Simulation summary

Experimentally, Ge (P43212) has a volume of 20.45 Å³/atom (diffraction). Calculations on ST12 Ge with GGA-PBE yield an atomic volume of 21.6 Å³/atom.
Calculations on tetragonal strontium hafnium tin oxide Sr3HfSnO7 [#107] with GGA-PBEsol yield a hole effective mass mh* harmonically averaged over directions of 1.311 m_0.